First-principles data

pyrochlore TlTaO3 by PET-MAD corrected by r2SCAN, by heating in classical dynamics → lowest temperature at which the thermally averaged structure changes symmetry on heating in MD with a DFT-corrected force field 112 K
ThMnNi4 in F-43m by r2SCAN meta-GGA → cell volume per atom 14 Å3/atom
PmTeCl in P4/nmm, #129 by r2SCAN+rVV10 → cell volume per atom 27 Å3/atom
GdBO3 in Pnma by r2SCAN+rVV10 (remark: the magnetic order is undecided) → max. atomic moment 6.87 μ_B, μ_0M_s 0.00 T, magnetic energy difference ΔE = E_other − EFM (lowest-energy other order) 0.0 meV per magnetic atom [expt.: GdBO3 (C2/c): saturation moment per atom 1.32 μB (powder, 2 K, magnetisation saturated in 9 T)]
SrBi2O6 in P-31m by DFT (PBE) → formation enthalpy -1.4 eV atom⁻¹
LiSrAsO4 in I-4, #82 by r2SCAN meta-GGA → calculated minimum direct energy gap 5.43 eV
spinel cadmium ferrite in Fd-3m, #227 by r2SCAN+U → mass density 5.75 g/cc, E_compound − E_competing phases 15 meV per atom [expt.: density 5.76 g/cm³ (spinel, X-ray density)]
Sr2PbCdCl8 in R-3m, #166 by vdW-DF3-opt2 → magnetization M 0.0 Bohr magnetons per atom